Q: What does PBEsol give for Co3CuMo3 (space group #160) (at 12 GPa)?
A: The lattice constant a is 2.598 Å, the lattice constant c is 43.80 Å, the density is 10.27 g/cm³, the mean distance to the nearest neighbour is 2.504 Å, the shortest distance from Mo to its first shell of neighbours is 2.507 Å and the longest distance from Mo to its first shell of neighbours is 2.891 Å.

Q: What does r2SCAN+rVV10 give for Se2Te4Ti2Zr (space group #156) (-0.8% biaxial strain parallel to (0001))?
A: The lattice constant a is 3.694 Å, the lattice constant c is 20.92 Å, the density is 5.745 g/cm³, the mean distance to the nearest neighbour is 2.759 Å, the shortest distance from Ti to its first shell of neighbours is 2.630 Å and the longest distance from Ti to its first shell of neighbours is 2.778 Å.

Q: What does r2SCAN give for AlTi5 (space group #189)?
A: The lattice constant a is 5.026 Å, the lattice constant c is 4.632 Å, the density is 4.363 g/cm³ and the mean distance to the nearest neighbour is 2.824 Å.

In experiments on TaC (Fm-3m), a = 4.44 Å (rock-salt) and the density is 14.5 g/cm³ (NaCl type, X-ray density).
Q: What does r2SCAN give for rock-salt tantalum monocarbide (space group #225)?
A: The lattice constant a is 4.462 Å, the density is 14.43 g/cm³, the mean distance to the nearest neighbour is 2.231 Å, the shortest distance from Ta to its first shell of neighbours is 2.231 Å and the longest distance from Ta to its first shell of neighbours is 2.231 Å.

Task: estimate the r2SCAN result for Co4Sc3Ta (space group #123).
Answer: lattice constant a 3.073 Å, lattice constant c 12.58 Å, density 7.708 g/cm³, mean distance to the nearest neighbour 2.633 Å, shortest distance from Ta to its first shell of neighbours 2.570 Å and longest distance from Ta to its first shell of neighbours 2.570 Å

Q: What does r2SCAN+D3(BJ) give for Pt2S3 (platinum sesquisulfide) (space group #166) (at 4.5 GPa)?
A: The lattice constant a is 3.550 Å, the lattice constant c is 45.68 Å, the density is 9.719 g/cm³ and the mean distance to the nearest neighbour is 2.343 Å.

Q: What does r2SCAN give for Ag9InSn2 (space group P-6m2) (+3% biaxial strain in the (0001) plane)?
A: The lattice constant a is 3.163 Å, the lattice constant c is 27.61 Å, the density is 9.183 g/cm³, the mean distance to the nearest neighbour is 2.900 Å, the shortest distance from Sn to its first shell of neighbours is 3.033 Å and the longest distance from Sn to its first shell of neighbours is 3.163 Å.

Q: What does r2SCAN+rVV10 give for Sn2ZrS4Te2 (space group P-3m1) (at 2 GPa)?
A: The lattice constant a is 3.756 Å, the lattice constant c is 18.09 Å, the density is 5.350 g/cm³, the mean distance to the nearest neighbour is 2.656 Å, the shortest distance from S to its first shell of neighbours is 2.584 Å and the longest distance from S to its first shell of neighbours is 2.599 Å.

Q: What does r2SCAN give for BaBi4Ca4S2Sr3 (space group #38)?
A: The lattice constant a is 7.424 Å, the lattice constant b is 7.425 Å, the lattice constant c is 17.64 Å, the density is 4.988 g/cm³ and the mean distance to the nearest neighbour is 2.984 Å.

Q: What does r2SCAN give for Ga2Y3Zn (space group #139)?
A: The lattice constant a is 5.034 Å, the lattice constant c is 21.41 Å, the density is 5.774 g/cm³, the mean distance to the nearest neighbour is 3.070 Å, the shortest distance from Y to its first shell of neighbours is 3.057 Å and the longest distance from Y to its first shell of neighbours is 3.108 Å.

Task: estimate the HSE06+D3 result for ordered Al0.25In0.75Br3 (space group #5) (+1.6% biaxial strain parallel to (100)).
Answer: lattice constant a 13.18 Å, lattice constant b 11.78 Å, lattice constant c 6.792 Å, density 4.259 g/cm³, mean distance to the nearest neighbour 2.615 Å and shortest distance from In to its first shell of neighbours 2.684 Å

Q: What does r2SCAN give for AuBa2N (space group #63) (+1% biaxial strain parallel to (001))?
A: The lattice constant a is 3.913 Å, the lattice constant b is 20.19 Å, the lattice constant c is 5.608 Å, the density is 7.282 g/cm³, the mean distance to the nearest neighbour is 2.865 Å and the shortest distance from N to its first shell of neighbours is 2.725 Å.

Q: What does r2SCAN give for Sr4In2Au6Sn3Ge5 (space group Fmm2)?
A: The lattice constant a is 8.905 Å, the lattice constant b is 9.038 Å, the lattice constant c is 23.32 Å, the density is 8.781 g/cm³ and the mean distance to the nearest neighbour is 2.804 Å.

Q: What does r2SCAN give for C3Nb4Ti (space group #194) (at 4 GPa)?
A: The lattice constant a is 3.114 Å, the lattice constant c is 24.89 Å, the density is 7.238 g/cm³, the mean distance to the nearest neighbour is 2.290 Å, the shortest distance from Nb to its first shell of neighbours is 2.162 Å and the longest distance from Nb to its first shell of neighbours is 2.233 Å.

Q: What does HSE06 give for CdPb2S2Se (space group #44)?
A: The lattice constant a is 4.095 Å, the lattice constant b is 6.003 Å, the lattice constant c is 12.44 Å, the density is 7.275 g/cm³ and the mean distance to the nearest neighbour is 2.810 Å.

Task: estimate the r2SCAN result for Al3Ca2MgNi4 (space group #115) (uniaxial strain ε = +1.6% along [001]).
Answer: lattice constant a 4.200 Å, lattice constant c 9.790 Å, density 4.040 g/cm³, mean distance to the nearest neighbour 2.559 Å, shortest distance from Ni to its first shell of neighbours 2.375 Å and longest distance from Ni to its first shell of neighbours 2.511 Å

Q: What does r2SCAN give for AlGa6La (space group #123)?
A: The lattice constant a is 4.668 Å, the lattice constant c is 7.321 Å, the density is 6.082 g/cm³, the mean distance to the nearest neighbour is 2.652 Å, the shortest distance from Al to its first shell of neighbours is 2.669 Å and the longest distance from Al to its first shell of neighbours is 2.669 Å.

Q: What does r2SCAN give for Al5As5B2P2 (space group #160) (+3% biaxial strain parallel to (0001))?
A: The lattice constant a is 3.914 Å, the lattice constant c is 65.05 Å, the density is 3.424 g/cm³, the mean distance to the nearest neighbour is 2.302 Å, the shortest distance from P to its first shell of neighbours is 2.333 Å and the longest distance from P to its first shell of neighbours is 2.386 Å.

Q: What does r2SCAN give for Mo3Ta3W2 (space group #44)?
A: The lattice constant a is 3.202 Å, the lattice constant b is 4.567 Å, the lattice constant c is 18.09 Å, the density is 15.04 g/cm³ and the mean distance to the nearest neighbour is 2.733 Å.

Measurements on unstrained AlAs (zincblende, F-43m) find a density of 3.76 g/cm³ (calculated from lattice parameter).
Q: What does r2SCAN give for B8 aluminium arsenide (uniaxial strain ε = +2% along [0001])?
A: The lattice constant a is 3.738 Å, the lattice constant c is 6.020 Å, the density is 4.646 g/cm³, the mean distance to the nearest neighbour is 2.631 Å, the shortest distance from Al to its first shell of neighbours is 2.631 Å and the longest distance from Al to its first shell of neighbours is 2.631 Å.

As measured, Ag2HgSnSe4 (Pmn21) has a = 8.461, b = 7.34, c = 6.99 Å (diffraction, on the paper's own axes). As measured, unstrained Ag2HgSnSe4 (orthorhombic, Pmn21) has a density of 6.523 g/cm³ (calculated from X-ray data).
Task: estimate the r2SCAN result for Ag2HgSnSe4 (space group Pmn21) (+2% uniaxial strain along [001]).
Answer: lattice constant a 8.421 Å, lattice constant b 7.437 Å, lattice constant c 7.245 Å, density 6.228 g/cm³, mean distance to the nearest neighbour 2.592 Å and shortest distance from Hg to its first shell of neighbours 2.660 Å

Task: estimate the r2SCAN result for Au5Fe2Si (space group #55) (remark: not the ground state).
Answer: lattice constant a 5.699 Å, lattice constant b 10.76 Å, lattice constant c 4.203 Å, density 14.49 g/cm³ and mean distance to the nearest neighbour 2.617 Å

Task: estimate the HSE06+D3 result for F (elemental fluorine) (space group #166) (at 6 GPa) (remark: doubtful: two programs disagree under rVV10).
Answer: lattice constant a 2.789 Å, lattice constant c 10.09 Å, mean distance to the nearest neighbour 1.385 Å, shortest distance from F to its first shell of neighbours 1.385 Å, longest distance from F to its first shell of neighbours 1.385 Å and change in volume -29.89 %

Task: estimate the HSE06 result for As2Ru2SeTe (space group #2).
Answer: lattice constant a 6.185 Å, lattice constant b 6.208 Å, lattice constant c 6.267 Å, density 8.385 g/cm³, mean distance to the nearest neighbour 2.456 Å and shortest distance from Ru to its first shell of neighbours 2.383 Å